DFT results

We ran PBEsol on half-Heusler IrMnSb (biaxially strained by +2.25% in the (111) plane) and found that its magnetic moment is 1.02 μB/atom. In experiments on unstrained IrMnSb (C1_b half-Heusler, F-43m), the saturation moment per atom is 1.27 μB. We ran PBE on LiMg₁₄FeO₁₆ (space group No. 123) and found that its magnetic moment is 0.16 μB/atom. We ran PBEsol on NiFe (space group No. 166) and found that its magnetic moment is 1.49 μB/atom. In experiments on Fe0.5Ni0.5 (alloy, Fm-3m), the saturation moment per atom is 1.65 μB (magnetisation). We ran HSE06 on MnPS₃ (space group No. 12) (biaxially strained by +0.8% in the (001) plane) and found that its magnetic moment is 0.00 μB/atom. When RbCuMnS₂ (space group No. 119) ((001)-plane biaxial strain: -4.5%, cell clamped out of plane) is calculated with PBEsol, the magnetic moment is 1.00 μB/atom. We ran PBE on CaVS₃ (space group No. 99) (ferromagnetic (110) planes stacked antiferromagnetically) and found that its magnetic moment is 0.00 μB/atom. We ran PBE+U on NaZnVF₆ (space group No. 102) and found that its magnetic moment is 0.22 μB/atom. When FeNiB₂ (space group No. 38) (-1.5% uniaxial strain parallel to [100]) is calculated with PBE, the magnetic moment is 0.30 μB/atom. When PdNi (space group No. 59) (ferromagnetic order) is calculated with r2SCAN, the magnetic moment is 0.58 μB/atom. When Ru₂FeSn (space group No. 225) is calculated with r2SCAN, the magnetic moment is 1.09 μB/atom. As measured, Ru2FeSn (Fm-3m) has a saturation moment per atom of 0.825 μB (Heusler, 77 K, in a field of 7 kOe). When BaLaFe₂O₆ (space group No. 225) (-3% uniaxial strain parallel to [111]) is calculated with r2SCAN, the magnetic moment is 0.80 μB/atom. We ran PBE on Cu3Au-type PtNi₃ and found that its magnetic moment is 0.63 μB/atom. In experiments on it, the saturation moment per atom is 0.415 μB (Cu3Au type, 0 K, ordered state). We ran PBE on a sheet of VAsCl and found that its magnetic moment is 0.33 μB/atom. We ran PBEsol+U on MnO (space group No. 166) and found that its magnetic moment is 0.00 μB/atom. We ran PBE on LaMn3Ga2 (space group P6/mmm) and found that its magnetic moment is 0.32 μB/atom. We ran PBE on Co₃Ir (space group No. 25) and found that its magnetic moment is 1.28 μB/atom. We ran LDA on AuMnSb (space group No. 129) and found that its magnetic moment is 1.09 μB/atom. We ran optB88-vdW on spinel ZnCr2S4 (space group Fd-3m) (-2.4% biaxial strain in the (001) plane) and found that its magnetic moment is 0.85 μB/atom. In the lab, unstrained ZnCr2S4 (Fd-3m) shows a saturation moment per atom of 0.8571 μB (single crystal, in a saturating field, 1.5 K, pulsed-field magnetisation). We ran PW91 on spinel GeFe₂O₄ (biaxially strained by +2.4% in the (110) plane) and found that its magnetic moment is 1.14 μB/atom. When Co₄FeSbO₈ (space group No. 12) is calculated with r2SCAN, the magnetic moment is 0.36 μB/atom. We ran r2SCAN on CrHfF7 (space group P21) and found that its magnetic moment is 0.33 μB/atom. When La₂FeAlO₆ (space group No. 123) is calculated with rSCAN, the magnetic moment is 0.47 μB/atom. When PtCoCu2 (space group R3m) is calculated with PBEsol, the magnetic moment is 0.47 μB/atom. When RuCo₂Cu (space group No. 8) (biaxially strained by +1.5% in the (100) plane) is calculated with LDA, the magnetic moment is 0.76 μB/atom.